hybrid DFT (HSE06) run on tetragonal cadmium gallium sulfide (CdGa2S4) (I-4), on the lattice of CoGa2S4 finished: calculated E_gap = 3.4 eV [experiment: unstrained CdGa2S4 (I-4): band gap 3.44 eV (single crystal, photoelectric measurements)]
DFT (LDA) run on rhombohedral scandium gold oxide (ScAuO2) (R-3m) finished: electron effective mass m* = 0.31 mₑ
r2SCAN+D3(BJ) run on tetragonal ordered Cs1.5Rb0.5Te (P-4m2), +1.5% biaxial strain in the (001) plane, other dimensions held finished: ε(0) = 6
mBEEF run on hexagonal Ti4GeSiC2 (P-6m2) finished: calculated E_gap = 0.0 eV
DFT (r2SCAN) run on scheelite-type CaMoO4 (I41/a), +2% biaxial strain in the (110) plane (remark: without LO-TO splitting) finished: ω_max(Γ) = 891 1/cm [experiment: unstrained CaMoO4 (I41/a): highest zone-centre phonon 877 cm⁻¹ (Raman spectroscopy)]
r2SCAN+D3(BJ) run on Hf2ZrS4Te2 (P3m1) finished: volume = 25 Å³ per atom
M11 run on hexagonal rubidium cadmium phosphide (RbCdP) (P-6m2) finished: calculated minimum direct band gap = 4.790 eV
hybrid DFT (HSE06) run on rhombohedral Li-Zn-Al compound Li2Zn3Al (R-3m) finished: calculated E_gap = 0.0 eV
r2SCAN+rVV10 run on trigonal SnPtS3Te (P3m1) (remark: without LO-TO splitting) finished: ω_max(Γ) = 325 1/cm
optB88-vdW run on Zr3RuAl3Sn2 (P-62m) (remark: doubtful: it includes the strain energy of another functional's geometry) finished: formation enthalpy = -0.4 eV/atom
MACE-MPA-0 (machine-learned potential) run on orthorhombic cesium palladium cobalt sulfide (Cs2Pd2CoS4) (Fmmm) finished: Hill-averaged shear modulus G_H = 7.01 GPa, E_Hill = 18.01 GPa, Poisson's ratio (Hill) = 0.285, v_L (polycrystal) = 2.290 km s⁻¹, polycrystalline shear wave velocity = 1.255 km s⁻¹, θ_D from the mean sound velocity = 137.8 K
hybrid DFT (HSE06) run on tetragonal Mg2SnSiN4 (I-42m), at 20 GPa finished: calculated minimum direct band gap = 3.943 eV
PET-OMat-S (machine-learned potential) run on B11 TiAg (P4/nmm) finished: formation enthalpy = -0.1 eV/atom [experiment: formation enthalpy -3.199 kJ/mol (powder, direct synthesis calorimetry)]
DFT (PBEsol) run on ramsdellite TiO2 finished: minimum optical phonon frequency ω_min at the Γ point (imaginary modes negative) = 50.49 1/cm, average high-frequency dielectric constant = 6.320, long-wavelength index of refraction (isotropic average) = 2.514 [experiment: TiO2 (phase not stated): refractive index 2.7 (in the visible); TiO2 (rutile, P42/mnm): electronic permittivity 7.33 (low temperature)]
DFT (PBEsol) run on BaRu2AsP (I4mm) finished: in-plane ρλ product = 22.23 10⁻¹⁶ Ω m², ρ_0 × λ (∥ c) = 29.64 10⁻¹⁶ Ω m², Poisson's ratio (Hill) = 0.269, v_L (polycrystal) = 4.639 km s⁻¹, polycrystalline shear wave velocity = 2.609 km s⁻¹, θ_D from the mean sound velocity = 318.7 K
WC run on cubic Sc-Ni compound ScNi5 (F-43m) finished: DOS near E_F (about ±0.2 eV) = 1.466 states/eV per atom
DFT (LDA) run on cubic Au-Ni-In compound AuNiIn (F-43m) finished: volume = 18 Å³ per atom
WC run on tetragonal Hf-Zr-Bi compound HfZrBi (I4/mmm) finished: formation enthalpy = -0.2 eV/atom
rVV10 run on MgAcSnBr (R-3m) finished: directional harmonic mean hole mass ⟨1/m_h*⟩⁻¹ = 0.390 mₑ, Hill-averaged shear modulus G_H = 18.46 GPa, E_Hill = 47.38 GPa, C11 = 71.63 GPa, C12 = 25.91 GPa
mBEEF run on tetragonal Ca-La-Pd-Pt compound Ca2La4Pd3Pt3 (I4/mmm) (remark: doubtful: it includes the strain energy of another functional's geometry) finished: enthalpy of mixing ΔH_mix from the P4/mmm end members CaLa2Pd3 and CaLa2Pt3 = -10.29 meV atom⁻¹
DFT (LDA) run on tetragonal gold bismuth tungsten oxide (AuBiW2O8) (I-4) finished: electron effective mass m* = 0.98 mₑ
PET-OMat-S (machine-learned potential) run on tetragonal V-Mn compound V2Mn3 (I4/mmm), on the lattice of V2Ru3 (remark: without LO-TO splitting) finished: ω_max(Γ) = 238 1/cm
AM05 run on cubic Ti-Ni-Cu-In compound TiNiCuIn (F-43m) finished: formation enthalpy = -0.3 eV/atom
sX-LDA run on monoclinic SeOF2 (P21/m), at 4 GPa finished: calculated E_gap = 5.1 eV
hybrid DFT (HSE06) run on cubic calcium scandium oxide (Ca4Sc6O13) (I-43m) finished: calculated minimum direct band gap = 5.181 eV
MACE-MPA-0 (machine-learned potential) run on orthorhombic Ca2SnSe2S (Imm2) finished: bulk modulus B = 49 GPa
r2SCAN+rVV10 run on monoclinic copper iridium sulfide (CuIrS2) (P21/m) finished: formation enthalpy = -0.4 eV/atom
GAM run on trigonal V2PtS2Se4 (P3m1) finished: DOS near E_F (about ±0.2 eV) = 0.515 states/eV per atom, near-E_F spin polarization = 74.53 %, largest local magnetic moment (spin contribution) = 1.619 Bohr magnetons
TM run on trigonal HfWSSe3 (P3m1) finished: DOS near E_F (about ±0.2 eV) = 0.216 states/eV per atom
DFT (LDA) run on tetragonal Cd4SSe2Te (P-4m2) finished: calculated minimum direct band gap = 0.339 eV
DFT (r2SCAN) run on monoclinic cesium potassium rubidium fluoride (CsK2Rb2F5) (C2/m) (remark: without LO-TO splitting) finished: ω_max(Γ) = 248 1/cm
PBEsol+SOC run on tetragonal Hf-Co compound Hf5Co3 (P4/mmm) finished: DOS near E_F (about ±0.2 eV) = 0.912 states/eV per atom, largest local magnetic moment (spin contribution) = 0.714 Bohr magnetons, maximum on-site orbital magnetic moment (absolute value) = 0.053 Bohr magnetons